DFT results

crystal  space group  case  experiment  method  remark  result
Nb  Im-3m  (001) surface, 11.6 Å film  -  r2SCAN  -  DOS near E_F (about ±0.2 eV) 1.214 states/eV per atom
silicon(IV) oxide  -  (110)-oriented film, approx. thickness 9 Å, Se instead of the outermost O  -  RPBE  doubtful  DOS near E_F (about ±0.2 eV) 0.133 states/eV per atom
VTeSe  P3m1, trigonal  two-dimensional (2D) nanosheet, 3 layers thick  -  PBE+D3(BJ)  -  DOS near E_F (about ±0.2 eV) 0.560 states/eV per atom; spin polarization near E_F -2.40 %; largest single-site spin moment (m_max) 0.818 μ_B
fcc cobalt metal  -  -  Co (cubic close-packed (fcc), nanocrystalline, Fm-3m): ordered moment = 1.8 μB (film, 21.6 nm, for Co, 300 K, SQUID magnetometry)  LDA  -  DOS near E_F (about ±0.2 eV) 1.205 states/eV per atom; avg. Fermi velocity v_F 3.612 10⁵ m/s; spin polarization near E_F -73.61 %; largest single-site spin moment (m_max) 1.666 μ_B
Fe2CoNi  Pmmm  (110) surface, 6.1 Å film  -  PBEsol  -  DOS near E_F (about ±0.2 eV) 1.127 states/eV per atom; spin polarization near E_F -63.65 %; largest single-site spin moment (m_max) 2.703 μ_B
(111)-oriented L12 La3In surface  Pm-3m, cubic  5.9 Å thick  -  PBEsol  -  DOS near E_F (about ±0.2 eV) 1.329 states/eV per atom
(100)-oriented Nb2WMo2 surface  C2/m, monoclinic  6.5 Å thick  -  revPBE  -  DOS near E_F (about ±0.2 eV) 0.963 states/eV per atom
MnSb  P63/mmc  (11-20) surface, 8.0 Å film  -  PBEsol  -  DOS near E_F (about ±0.2 eV) 0.681 states/eV per atom; spin polarization near E_F -3.90 %; largest single-site spin moment (m_max) 3.398 μ_B
(11-20)-oriented RuIr surface  P-6m2, hexagonal  6.8 Å thick  -  PBEsol  -  DOS near E_F (about ±0.2 eV) 1.442 states/eV per atom
VPBr  P63mc, hexagonal  -  -  LDA  -  DOS near E_F (about ±0.2 eV) 1.030 states/eV per atom; largest single-site spin moment (m_max) 0.001 μ_B
HfZrTaS6  Cm, monoclinic  -  -  PBE+D3(BJ)  -  DOS near E_F (about ±0.2 eV) 0.306 states/eV per atom
(010)-oriented Fe2Ni3Al5 surface  C2/m, monoclinic  4.0 Å thick  -  PBEsol  doubtful  DOS near E_F (about ±0.2 eV) 1.331 states/eV per atom
metallic silver  R-3m, rhombohedral  -  -  PBE  -  DOS near E_F (about ±0.2 eV) 0.274 states/eV per atom; avg. Fermi velocity v_F 12.99 10⁵ m/s
PbSnTe2  -  (110)-oriented film, approx. thickness: 10 Å, orientation: {100} (parent cubic basis), substitution: Cd for outermost Sn  -  PBEsol  -  DOS near E_F (about ±0.2 eV) 0.153 states/eV per atom
(110)-oriented B1 titanium(IV) carbide surface  -  10.7 Å thick  -  PBE  -  DOS near E_F (about ±0.2 eV) 0.349 states/eV per atom
corundum-type Ti2O3  R-3c  (0001) surface, 7.0 Å film  -  PBEsol  -  DOS near E_F (about ±0.2 eV) 1.246 states/eV per atom